- HfV2SnS8 (P2/m), spins alternating (001) planes: HSE06+D3(BJ) calculated band gap 0.00 eV
- MnMo3Ga4 (P4/mmm): DFT (PBEsol) (remark: not the ground state) calculated band gap 0.00 eV
- Ti₃C₂O (C2/m): r2SCAN+D3(BJ)-ATM calculated band gap 0.00 eV
- Te₂I (C2/m): HSE06+D3(BJ) calculated band gap 0.75 eV; vs expt.: Te2I (phase not stated): band gap 0.69 eV (single crystal, thermal gap from conductivity, electrical conductivity vs temperature)
- CrBi₄Te₇ (C2/m), +1.6% equibiaxial strain in (010), other strain components zero: DFT (PBEsol) calculated band gap 0.00 eV
- Ta₂Nb₂C₅ (Cm): r2SCAN meta-GGA calculated band gap 0.00 eV
- WMo₂ReS₈, free-standing 2D crystal, uniaxial ε = +1% along the shortest lattice translation: GFN1-xTB (tight binding) calculated band gap 0.00 eV
- SnPt2S2Se4 (P-3m1): rev-vdW-DF2 calculated band gap 0.00 eV
- NbRuCo₂ (Amm2): r2SCAN-L calculated band gap 0.00 eV
- hematite (Fe₂O₃): MS-B86bl calculated band gap 0.00 eV; vs expt.: band gap 2.03 eV (hematite (alpha), powder, UV-vis diffuse reflectance)
- HgCl2 (Fm-3m): rev-vdW-DF2 calculated band gap 0.00 eV; vs expt.: HgCl2 (Pnma): band gap 4.4 eV
- hcp Ru, sheared by +3.38% between the [1-100] and [0001] axes: PBEsol+DMFT calculated band gap 0.00 eV; vs expt.: unstrained Ru (P63/mmc): band gap 0 eV (a metal, no gap)
- FeBiTe (P2₁/c), using the FeSbTe cell parameters: HSE06 hybrid DFT calculated band gap 0.72 eV
- TaWIrNi5 (Amm2): r2SCAN+rVV10 calculated band gap 0.00 eV
- Ir₃CuAl₄ (I4/mmm), I4/mmm ordering, 42% unlike pairs: DFT (PBEsol) calculated band gap 0.00 eV
- InTlF₆ (R-3): DD-r2SCANH calculated band gap 7.02 eV